formula	space group	system	method	remark	result	expt.
Ga₂Al₃Se₈	C2/m	-	GGA-PBEsol	-	heat of formation -0.6 eV/atom	-
V₃Pd₂	I4/mmm	-	BEEF-vdW	-	near-Fermi-level density of states (DOS, window half-width ≈ 0.4 eV) 0.928 states/eV per atom	-
CaB2TiO6	R-3c	-	GGA-PBEsol	without LO-TO splitting	highest-frequency Γ mode without LO–TO splitting 1216 cm⁻¹	-
CdGa2O4	P-42m	-1.2% biaxial strain in the (001) plane	r2SCAN+D4	-	average volume per atom 14 Å³/atom	-
InSe	C2/m	-4.5% uniaxial strain along [001]	rVV10	doubtful: it relaxed to a cell whose proportions differ from the given one's by over 8%; without LO-TO splitting	highest-frequency Γ mode without LO–TO splitting 198 cm⁻¹	unstrained InSe (gamma (layered), R3m): highest zone-centre phonon = 227 cm⁻¹ (Raman)
Sn₅MgS₄Te₂	P3m1	-	HSE	-	average volume per atom 35 Å³/atom	-
Mg₂CdZnSe₄	P-4m2	-	GGA-PBEsol	-	electron band mass 0.13 mₑ	-
Ti₂Hf₃WC₃	P3m1	-	PET-OMAD-S (machine-learned potential)	-	bulk modulus K 151 GPa	-
cubic BP	-	-1% uniaxial strain along [110]	HSE06+BSE	-	RI at 589 nm (incl. excitons) 3.222	unstrained BP (F-43m): refractive index = 3.1 (at 589 nm)
Na4AgI5	Immm	-	GGA-PBEsol	-	lowest zone-center optical phonon frequency (negative if imaginary) -25.89 cm⁻¹	-
Ti₂Co	I4/mcm	-	HSE	-	average volume per atom 15 Å³/atom	Ti2Co (Fd-3m): volume = 12.70 Å³/atom (diffraction)
wurtsalt ZnZrN₂	-	at 2.5 GPa	HSE	-	calculated minimum direct band gap 3.876 eV	-
ScTaP₂	P4/mmm	-	HSE	-	stiffness matrix element C13 55.66 GPa; stiffness matrix element C33 349.0 GPa; stiffness matrix element C44 58.92 GPa; Poisson's ratio (Voigt–Reuss–Hill average) 0.266; longitudinal sound velocity vl (polycrystalline) 6.087 km s⁻¹; polycrystalline shear wave velocity 3.436 km s⁻¹	-
hexagonal MgB₂	-	-3% uniaxial strain along [11-20]	PET-OMAD-S (machine-learned potential)	-	lowest zone-center optical phonon frequency (negative if imaginary) 329.9 cm⁻¹	-
CsRbSn2O3	R-3m	at 1.5 GPa	GW (G0W0 from HSE06)	-	calculated band gap Eg 2.3 eV	-
Ba₂Te₂SeS	P1	-1.2% biaxial strain in the (001) plane	PET-OMat-S (machine-learned potential)	without LO-TO splitting	highest-frequency Γ mode without LO–TO splitting 290 cm⁻¹	-
CsVI6	C2/m	-	PET-OMat-S (machine-learned potential)	-	heat of formation -0.7 eV/atom	-
In6AsP2Sb3	C2/m	-	BEEF-vdW	-	average volume per atom 26 Å³/atom	-
Cs₂WO₂S₂	C2/c	-	r²SCAN	-	longest W bond length in the first coordination shell 1.759 Å	-
TaMo₄	I4/m	+1.2% biaxial strain in the (001) plane	GGA-PBEsol	-	lowest zone-center optical phonon frequency (negative if imaginary) 150.9 cm⁻¹	-
Sr₂CuZnO₄	P4/mmm	-1% biaxial strain in the (001) plane	PBEsol+DMFT	-	maximum dynamically screened moment of a d shell in the paramagnetic state 0.313 Bohr magnetons; maximum short-time (τ = 0) d-shell moment 0.823 Bohr magnetons; quasiparticle mass enhancement 2.731	-
Pt₃Au₂	R-3m	+4.5% shear strain between [11-20] and [0001]	EAM (force field)	without LO-TO splitting	highest-frequency Γ mode without LO–TO splitting 155 cm⁻¹	-
CoNiW2P4	P-3m1	-	GGA-PBEsol	-	heat of formation -0.6 eV/atom	-
YHfGa₆	P4/mmm	-	r²SCAN	-	average volume per atom 18 Å³/atom	-